DFT results

crystal	symmetry	theory	remark	result	experiment
Zn2HfSiO6	R3, No. 146	SevenNet-l3i5+D3(BJ) (machine-learned potential)	-	GH 97.67 GPa; modulus of elasticity (Hill average) 254.9 GPa; elastic stiffness coefficient c11 390.3 GPa; elastic stiffness coefficient c12 175.4 GPa; elastic stiffness coefficient c13 145.5 GPa; elastic stiffness coefficient c33 281.6 GPa	-
HfSiO4	Cmmm, No. 65	r²SCAN+D3(BJ)-ATM	-	GH 144.6 GPa; modulus of elasticity (Hill average) 367.8 GPa	HfSiO4 (I41/amd): Young's modulus = 297 GPa (powder, nanoindentation)
YInN2	I4_1/amd, No. 141	PET-OMat-S+D3(BJ) (machine-learned potential)	-	GH 96.91 GPa; modulus of elasticity (Hill average) 242.8 GPa; elastic stiffness coefficient c11 270.3 GPa; elastic stiffness coefficient c12 80.65 GPa; elastic stiffness coefficient c13 118.5 GPa; elastic stiffness coefficient c33 309.6 GPa	-
Co	Fm-3m	MEAM (force field)	-	GH 88.48 GPa; modulus of elasticity (Hill average) 230.6 GPa; elastic stiffness coefficient c11 279.9 GPa; elastic stiffness coefficient c12 152.3 GPa; elastic stiffness coefficient c44 110.2 GPa; νH 0.303	Young's modulus = 199.7 GPa (β (fcc), 298 K), C11 = 225 GPa (298 K), C12 = 160 GPa (298 K), C44 = 92 GPa (298 K), Poisson's ratio = 0.337 (β (fcc), 298 K); Co (P63/mmc): shear modulus = 77 GPa (polycrystal, 298 K)
Y3ScP4	Pm-3m, No. 221	PET-MAD-S 1.6 (machine-learned potential)	-	GH 61.09 GPa; modulus of elasticity (Hill average) 147.2 GPa; elastic stiffness coefficient c11 204.2 GPa; elastic stiffness coefficient c12 22.37 GPa; elastic stiffness coefficient c44 46.59 GPa; νH 0.204	-
CoCuAl2	P4/mmm	SevenNet-l3i5 (machine-learned potential)	doubtful: it relaxed to a cell whose proportions differ from the given one's by over 8%	GH 52.49 GPa; modulus of elasticity (Hill average) 141.2 GPa; elastic stiffness coefficient c11 223.7 GPa; elastic stiffness coefficient c12 125.7 GPa; elastic stiffness coefficient c13 134.9 GPa; elastic stiffness coefficient c33 158.5 GPa	-
In2Ga3As5	C2	SevenNet-l3i5 (machine-learned potential)	-	GH 26.76 GPa; modulus of elasticity (Hill average) 68.81 GPa; νH 0.286; Vickers hardness predicted by an empirical model 4.041 GPa; longitudinal wave velocity of the polycrystalline aggregate 4.147 km/s; vt (polycrystal) 2.272 km/s	-
ScBiAl2O6	P-3m1, No. 164	PET-OMat-S (machine-learned potential)	-	GH 75.16 GPa; modulus of elasticity (Hill average) 196.9 GPa; elastic stiffness coefficient c11 237.1 GPa; elastic stiffness coefficient c12 122.7 GPa; elastic stiffness coefficient c13 143.4 GPa; elastic stiffness coefficient c33 273.4 GPa	-
ordered AlTe0.25Se0.25S0.5	P3m1, No. 156	DFT (LDA)	-	GH 19.91 GPa; modulus of elasticity (Hill average) 49.64 GPa; elastic stiffness coefficient c11 101.4 GPa; elastic stiffness coefficient c12 26.76 GPa; elastic stiffness coefficient c13 11.47 GPa	-
SiC	I212121	DFT (r2SCAN)	-	GH 139.0 GPa; modulus of elasticity (Hill average) 335.2 GPa; νH 0.206; Vickers hardness predicted by an empirical model 20.99 GPa; longitudinal wave velocity of the polycrystalline aggregate 11.12 km/s; vt (polycrystal) 6.772 km/s	SiC (phase not stated): Young's modulus = 400 GPa (whisker), Knoop hardness = 2480 kgf/mm² (100 g load), transverse speed of sound = 7220 m/s (ceramic, sintered, high density plate, ultrasound); SiC (α (mainly 6H), P63mc): Poisson's ratio = 0.16 (ceramic, pressureless sintered with B, residual graphite, density 3.163 g/cm3, ultrasonic wave speeds); SiC (α, P63mc): shear modulus = 191 GPa (polycrystal, dynamic resonance), longitudinal speed of sound = 12200 m/s (ceramic)
HfPtSe4	P2/m	SevenNet-0+D3(BJ) (machine-learned potential)	-	GH 13.53 GPa; modulus of elasticity (Hill average) 37.37 GPa	-
Ga3PAs2	Imm2, No. 44	DFT (PBEsol)	-	GH 46.34 GPa; modulus of elasticity (Hill average) 115.1 GPa	-